Simulation summary

monoclinic Na₂Ga₂O₂SSe (#6), biaxial ε∥ = -2%, (001) plane by HISS => computed min. direct gap 4.063 eV
tetragonal Cu₂InGaTe₄ (#121), biaxial ε∥ = +1.5%, (001) plane by r2SCAN0 => computed min. direct gap 1.433 eV; vs measured: Cu2InGaTe4 (alloy, I-42d): band gap = 1.27 eV (film, optical absorption)
trigonal Ba₃Hf₂PbO₉ (#164) by DFT-HSE06 => computed min. direct gap 4.868 eV
tetragonal Sr₄SnTe₅ (#139), +1.5% axial strain in the [001] direction by DFT-HSE06 => computed min. direct gap 1.201 eV
rhombohedral Ag₂TlBiCl₆ (#146), biaxial ε∥ = +2%, (0001) plane by DD-PBE0 => computed min. direct gap 4.861 eV
trigonal MgZrTeO₆ (#149), (112̄0) in-plane biaxial strain of +3%, no out-of-plane cell relaxation by DD-RSH-CAM => computed min. direct gap 5.886 eV
trigonal GeGaAsS (#156) by r2SCANh => computed min. direct gap 1.614 eV
monoclinic CsInSe₂ (#15) by evGW@r2SCAN => computed min. direct gap 4.009 eV
tetragonal CuIn₂AsSe₂ (#119), biaxial ε∥ = -1.5%, (001) plane by DFT-HSE06 => computed min. direct gap 0.569 eV, ΔE vs. the undeformed cell 2.760 meV per atom, direction-averaged in-plane stress σip (positive for tension) -1.143 GPa
rhombohedral Sn₃S₃Se₂Te (#146) by DD-RSH-CAM => computed min. direct gap 1.587 eV
stannite-type Ag₂ZnGeSe₄ by TM (remark: doubtful: the gap is so narrow that the bands may be crossed or inverted) => computed min. direct gap 0.053 eV
rhombohedral MgHfN₂ (#166), -0.5% axial strain in the [0001] direction by DD-PBE0 => computed min. direct gap 3.292 eV
monoclinic BiSeCl (#11) by DD-r2SCANH => computed min. direct gap 2.422 eV
RbLuRuH6 (F-43m) by DFT-PBEsol => computed min. direct gap 2.188 eV
rhombohedral PbCd₅S₆ (#146) by optPBE-vdW => computed min. direct gap 1.508 eV
BaSiP2O8 (C2/m), -2% uniaxial strain along [010] by rSCAN => computed min. direct gap 6.196 eV
GaAl4As3Sb2 (R3m) by DFT-r2SCAN => computed min. direct gap 0.967 eV
rhombohedral CsBrF₂ (#166), (0001) in-plane biaxial strain of +1.5%, no out-of-plane cell relaxation by r2SCAN+D3(BJ) => computed min. direct gap 3.671 eV
rhombohedral Sn₃SSe₅ (#146), applied [11̄00]–[112̄0] shear of +3.6% by evGW0@r2SCAN => computed min. direct gap 1.562 eV; vs measured: unstrained Sn3SSe5 (alloy, P-3m1): optical gap = 1.41 eV (300 K, piezoreflectance)
orthorhombic CdBe₂S₂Se (#44), -1.6% axial strain in the [100] direction by v2-sregTM => computed min. direct gap 1.746 eV
triclinic AgAuBr₂Cl₂ (#2), biaxial ε∥ = -1.5%, (001) plane by HSE06+D3(BJ) => computed min. direct gap 1.404 eV
tetragonal Sn₃GeO₈ (#115), biaxial ε∥ = -1%, (110) plane by N12 => computed min. direct gap 1.811 eV
monoclinic HfO₂ (#12) by r2SCAN+rVV10+SOC => computed min. direct gap 5.446 eV; vs measured: HfO2 (phase not stated): smallest direct gap = 5.9 eV
orthorhombic HfZrO₄ (#31), -3% axial strain in the [100] direction by DFT-HSE06 => computed min. direct gap 4.289 eV